{"formula": "NiIn5", "sg": "Pmma", "xc": "WC", "mean atomic volume [Å^3/atom]": 22}
{"formula": "1T-Lu2CCl2", "sg": "P-3m1", "xc": "rev-vdW-DF2", "mean atomic volume [Å^3/atom]": 20}
{"formula": "antiperovskite Ca3SnO", "sg": "Pm-3m", "xc": "QSGW", "theoretical smallest direct gap [eV]": 0.792}
{"formula": "C8H4N2Se2", "sg": "P21/c", "xc": "rVV10", "formation energy from the elements [eV per atom]": 0.1}
{"formula": "Hg3PbTe4", "sg": "P-43m", "xc": "WC", "me* [m₀]": 0.19}
{"formula": "2H-NbS2", "sg": "P63/mmc", "case": "+2% uniaxial strain along [11-20]", "xc": "r2SCAN+D3(BJ)", "lattice constant c [angstrom]": 11.90, "density [g cm⁻³]": 4.504, "mean nearest-neighbor separation [angstrom]": 2.466, "distance from sulfur to the closest atom in its first coordination shell [angstrom]": 2.466, "maximum first-shell bond length around sulfur [angstrom]": 2.480, "mean lateral strain ε_lat [%]": -0.479, "expt.": "unstrained NbS2 (P63/mmc): a = 3.33, c = 11.95 Å (X-ray diffraction); unstrained NbS2 (hexagonal, P63/mmc): density = 4.41 g/cm³"}
{"formula": "SrCdSCl2", "sg": "P2/m", "xc": "rev-vdW-DF2", "formation energy from the elements [eV per atom]": -1.8}
{"formula": "Cu3Ti-type Cu3Sn", "case": "-1.2% uniaxial strain along [010]", "xc": "PBEsol", "theoretical band gap Eg [eV]": 0.0, "expt.": "unstrained Cu3Sn (Cmcm): band gap = 0 eV (metallic, no gap)"}